First-principles data

crystal  space group  case  method  remark  result  expt.
rock-salt InN  Fm-3m  -  GGA-PBEsol  -  average volume per atom 12.5 Å3/atom  InN (P63mc): volume 15.39 Å³/atom (diffraction)
AgReO4  I41/a  -  GGA-PBE  doubtful  calculated smallest direct gap 2.519 eV  -
PdP2 (palladium diphosphide)  C2/c, #15  +1% biaxial strain in the (001) plane  PET-OMat-S (machine-learned potential)  -  lowest q = 0 optical phonon frequency ν_opt (minus sign if imaginary) 127.0 cm-1  -
BaSrHf2O6  Fm-3m, #225  -  PET-OMAD-S+D3(BJ) (machine-learned potential)  -  average volume per atom 13.8 Å3/atom  -